Calculated properties

Formula	Symmetry	Case	Functional	Remark	Result	experiment
α-Sr2VO4	I4/mmm	-	GGA-PBEsol	-	density of electronic states g(E) within roughly 0.2 eV on either side of the Fermi level 0.333 states/eV per atom; spin polarization near E<sub>F</sub> 82.91 %; largest local magnetic moment (spin contribution) 0.683 μ_B	-
tetragonal copper tin oxide CuSnO<sub>2</sub>	P4mm	2D sheet, 3-layer slab	rev-vdW-DF2	-	density of electronic states g(E) within roughly 0.2 eV on either side of the Fermi level 0.331 states/eV per atom	-
(10-10) L11 PtCu surface	-	film 5.5 angstroms in thickness	GGA-PBE	-	density of electronic states g(E) within roughly 0.2 eV on either side of the Fermi level 0.873 states/eV per atom	-
(001) face-centered cubic Rh surface	-	film 23.0 angstroms in thickness	GGA-PBE	-	density of electronic states g(E) within roughly 0.2 eV on either side of the Fermi level 1.465 states/eV per atom	-
calcium nitride Ca<sub>2</sub>N	-	thin film exposing the (11-20) face, thickness ~9 Å, Mg replacing the outermost Ca atoms	GGA-PBEsol	-	density of electronic states g(E) within roughly 0.2 eV on either side of the Fermi level 0.359 states/eV per atom	-
D022 NbPd3	I4/mmm	(100) surface, 3.9 Å film	GGA-PBE	-	density of electronic states g(E) within roughly 0.2 eV on either side of the Fermi level 1.177 states/eV per atom	-
(001) orthorhombic intermetallic Fe<sub>2</sub>CoNi surface	Cmcm	film 8.2 angstroms in thickness	DFT-LDA	-	density of electronic states g(E) within roughly 0.2 eV on either side of the Fermi level 1.045 states/eV per atom; spin polarization near E<sub>F</sub> -65.83 %; largest local magnetic moment (spin contribution) 2.832 μ_B	-
titanium silicide TiSi<sub>2</sub>	-	thin film exposing the (001) face, thickness ~11 Å, Zr replacing the outermost Ti atoms	GGA-PBEsol	-	density of electronic states g(E) within roughly 0.2 eV on either side of the Fermi level 0.478 states/eV per atom	-
orthorhombic cobalt nickel silicide CoNiSi<sub>2</sub>	Pmn2<sub>1</sub>	-	GGA-PBEsol	-	density of electronic states g(E) within roughly 0.2 eV on either side of the Fermi level 0.314 states/eV per atom	-
(110) MoSi2-type Hf<sub>2</sub>Cu surface	I4/mmm	film 11.0 angstroms in thickness	DFT-LDA	-	density of electronic states g(E) within roughly 0.2 eV on either side of the Fermi level 0.917 states/eV per atom	-
(010) monoclinic hafnium zirconium molybdenum carbide HfZr<sub>2</sub>MoC<sub>4</sub> surface	Cm	film 6.5 angstroms in thickness	GGA-PBE	-	density of electronic states g(E) within roughly 0.2 eV on either side of the Fermi level 0.399 states/eV per atom	-
(111) L12 VPt<sub>3</sub> surface	-	film 13.6 angstroms in thickness	GGA-PBE	-	density of electronic states g(E) within roughly 0.2 eV on either side of the Fermi level 1.189 states/eV per atom; spin polarization near E<sub>F</sub> 63.50 %; largest local magnetic moment (spin contribution) 1.408 μ_B	-
L10 CoPt	P4/mmm	(110) surface, 5.6 Å film	revPBE	-	density of electronic states g(E) within roughly 0.2 eV on either side of the Fermi level 1.518 states/eV per atom; spin polarization near E<sub>F</sub> -67.89 %; largest local magnetic moment (spin contribution) 2.055 μ_B	-
Ag	-	(0001) film, about 7 Å thick, with In for the outermost Ag	DFT-LDA	doubtful	density of electronic states g(E) within roughly 0.2 eV on either side of the Fermi level 0.312 states/eV per atom	-
cubic intermetallic TiCo<sub>2</sub>Mn	Fm-3m	-	RPBE	doubtful	density of electronic states g(E) within roughly 0.2 eV on either side of the Fermi level 0.449 states/eV per atom; spin polarization near E<sub>F</sub> 48.72 %	-
monoclinic ordered ZrSSe<sub>0.5</sub>Te<sub>0.5</sub>	Pm	-	WC	doubtful	density of electronic states g(E) within roughly 0.2 eV on either side of the Fermi level 0.141 states/eV per atom	-
trigonal indium gallium telluride In<sub>2</sub>GaTe<sub>4</sub>	P3m1	2D sheet, layer count 1	PBE+D3(BJ)	-	density of electronic states g(E) within roughly 0.2 eV on either side of the Fermi level 0.512 states/eV per atom	-
monoclinic FePTe<sub>3</sub>	C2/m	-	rVV10	doubtful	density of electronic states g(E) within roughly 0.2 eV on either side of the Fermi level 0.584 states/eV per atom	-
(010) cementite-type Pd<sub>3</sub>P surface	-	film 7.4 angstroms in thickness	GGA-PBEsol	-	density of electronic states g(E) within roughly 0.2 eV on either side of the Fermi level 0.398 states/eV per atom	-
MgBi	P-6m2	(11-20) surface, 5.5 Å film	GGA-PBEsol	-	density of electronic states g(E) within roughly 0.2 eV on either side of the Fermi level 0.533 states/eV per atom	-
MgCuO2	Pmn21	-	GGA-PBEsol	-	density of electronic states g(E) within roughly 0.2 eV on either side of the Fermi level 0.666 states/eV per atom; spin polarization near E<sub>F</sub> -50.05 %; largest local magnetic moment (spin contribution) 0.473 μ_B	-
(0001) hexagonal intermetallic Cu<sub>3</sub>Ga surface	P6<sub>3</sub>/mmc	film 8.5 angstroms in thickness	PW91	-	density of electronic states g(E) within roughly 0.2 eV on either side of the Fermi level 0.365 states/eV per atom	-
NaTl-type LiCd	-	-	GGA-PBEsol	-	density of electronic states g(E) within roughly 0.2 eV on either side of the Fermi level 0.324 states/eV per atom; Fermi-surface average of v<sub>F</sub> 10.41 10⁵ m/s	-
Ni2GeSi	Pmn21	-	DFT-LDA	-	density of electronic states g(E) within roughly 0.2 eV on either side of the Fermi level 0.290 states/eV per atom	-
CrFe4	C2/m	(100) surface, 17.2 Å film	GGA-PBEsol	-	density of electronic states g(E) within roughly 0.2 eV on either side of the Fermi level 0.931 states/eV per atom; spin polarization near E<sub>F</sub> 16.73 %; largest local magnetic moment (spin contribution) 2.472 μ_B	-
rock-salt HfC	Fm-3m	-	WC+SOC	-	density of electronic states g(E) within roughly 0.2 eV on either side of the Fermi level 0.129 states/eV per atom	-
(110) orthorhombic TiSiGe surface	F222	film 4.3 angstroms in thickness	GGA-PBE	-	density of electronic states g(E) within roughly 0.2 eV on either side of the Fermi level 0.532 states/eV per atom	-
(0001) hexagonal close-packed Pd surface	-	film 13.7 angstroms in thickness	DFT-LDA	-	density of electronic states g(E) within roughly 0.2 eV on either side of the Fermi level 2.291 states/eV per atom	-
Heusler MnNi2Ge	Fm-3m	(110) surface, 8.1 Å film	DFT-LDA	-	density of electronic states g(E) within roughly 0.2 eV on either side of the Fermi level 0.624 states/eV per atom; spin polarization near E<sub>F</sub> -21.66 %; largest local magnetic moment (spin contribution) 4.129 μ_B	-
Bi2Te3-type In<sub>2</sub>Te<sub>3</sub>	-	-	revPBE+D3(BJ)	-	density of electronic states g(E) within roughly 0.2 eV on either side of the Fermi level 0.261 states/eV per atom	-
fcc Ni	-	-	GGA-PBE	-	density of electronic states g(E) within roughly 0.2 eV on either side of the Fermi level 1.694 states/eV per atom; Fermi-surface average of v<sub>F</sub> 2.796 10⁵ m/s; spin polarization near E<sub>F</sub> -79.91 %; largest local magnetic moment (spin contribution) 0.669 μ_B	ordered moment 0.6 μB (for Ni, reduced to saturation at 0 K)
RhGe	Pnma	(100) surface, 8.5 Å film	GGA-PBE	-	density of electronic states g(E) within roughly 0.2 eV on either side of the Fermi level 0.657 states/eV per atom	-